L12 Pt₃Zn [Pm3̄m] | LDA | ⟨vF⟩ 4.566 10⁵ m/s | Voigt–Reuss–Hill shear modulus 85.15 GPa | E_Hill 230.6 GPa | elastic constant C11 335.2 GPa | elastic constant C12 227.5 GPa | elastic constant C44 115.8 GPa
Cd1 Cl4 Zn1, ultrathin sheet | r²SCAN | electron affinity 3.64 eV
Ge1 Sc2 Te4 [R3m] | LDA | density of electronic states g(E) within roughly 0.2 eV on either side of the Fermi level 0.228 states/eV per atom
K1 Li1 N2 Sn1 [P4̄m2], under biaxial strain of -1% in the (100) plane | GW (G0W0 from PBEsol) | calculated lowest direct band-gap energy E_dir 1.450 eV
Ni1 Pt1 Si2 [Pmn2₁], under biaxial strain of +1.6% in the (100) plane | revPBE | calculated bandgap 0.00 eV
zinc blende SiGe | revTPSS (remark: without LO-TO splitting) | ω_max(Γ) 409 1/cm [expt.: Si0.5Ge0.5 (diamond-type random alloy, Fd-3m): highest zone-centre phonon = 490 cm⁻¹ (film, 300 K, Raman scattering)]
Fe [Fm3̄m] | GGA-PBE (remark: doubtful) | compression modulus 284 GPa [expt.: Fe (Im-3m): bulk modulus = 170 GPa (293 K)]
Sc4GaN5 [I4/mmm] | GGA-PBE | lowest q = 0 optical phonon frequency ν_opt (minus sign if imaginary) -68.63 1/cm
Co1 Ga1 Na2 O4 [C2/m], uniaxial strain ε = +2.4% along [010] | GGA-PBEsol | d_max from Ga to its first coordination shell 2.026 Å | mean ε_trans -0.528 %
Co1 Ir1 O6 Sr3 [R3̄c], under biaxial strain of +1.5% in the (0001) plane | CHGNet 0.3.0 (machine-learned potential) | volume 14.1 Å³/atom
Nb1 O4 Ti1 [P2₁/c] | SCAN (remark: doubtful: it includes the strain energy of another functional's geometry) | E_f -3.13 eV/atom
S2 Se2 Ta1 W1 [P6̄m2] | PBE+D3(BJ) | density of electronic states g(E) within roughly 0.2 eV on either side of the Fermi level 0.444 states/eV per atom | Voigt–Reuss–Hill shear modulus 36.60 GPa | E_Hill 90.88 GPa | elastic constant C11 193.5 GPa | elastic constant C12 57.71 GPa | elastic constant C13 9.75 GPa
Ba2InTaO6 [P4/mmm], -1.5% biaxial strain in the (110) plane | GGA-PBEsol | a-axis length 4.103 Å | unit cell dimension c 8.291 Å | theoretical density 7.930 g/cm³ | average nearest-neighbour interatomic distance 2.163 Å | smallest first-neighbour distance of barium 2.802 Å | d_max from Ba to its first coordination shell 3.035 Å
HfZrO4 [P21/c] | optB86b-vdW (remark: doubtful: it includes the strain energy of another functional's geometry) | E_f -3.70 eV/atom
Ba2 H8 Pb1 Sn1 [P4mm] | HSE06@PBE | calculated lowest direct band-gap energy E_dir 0.594 eV
monoclinic Ga₂O₃ | GGA-PBEsol | theoretical density 5.884 g/cm³ | average nearest-neighbour interatomic distance 1.868 Å | a-axis length 12.28 Å | unit-cell parameter b 3.050 Å | unit cell dimension c 5.813 Å | conventional unit cell angle β 103.7 degrees [expt.: density = 5.95 g/cm³ (β), a = 12.219, b = 3.04, c = 5.805 Å (monoclinic beta, ceramic, powder XRD, on the paper's own axes)]
Pt2Mo-type VNi2 [Immm], +4.5% uniaxial strain along [100] | GGA-PBEsol | volume 11.1 Å³/atom [expt.: unstrained VNi2 (Immm): volume = 11.57 Å³/atom (diffraction)]
Ni1 O4 Y2 [I4/mmm] | r²SCAN | magnetization M 0.28 μ_B/atom
Cd2 Ge1 O6 Sn1 [R3] | HSE | calculated bandgap 2.15 eV
C4 Si3 Sn1 [P4̄3m], uniaxial strain ε = +1% along [111] | GGA-PBEsol (remark: without LO-TO splitting) | ω_max(Γ) 776 1/cm
Cd1 O6 Sn2 Zn1 [R3], under biaxial strain of -0.75% in the (101̄0) plane | GGA-PBE (remark: doubtful) | harmonic average of the effective mass of holes over crystal directions 2.906 m_0
InGa7Se4S4 [Cm], +1% uniaxial strain along [010] | PET-OMAD-S+D3(BJ) (machine-learned potential) | volume 22.3 Å³/atom
WMoO6 [Fm-3m], -2.4% biaxial strain in the (001) plane | GGA-PBEsol | volume 13.1 Å³/atom
Zn2HfGeO6 [R3] | GGA-PBEsol | calculated bandgap 3.02 eV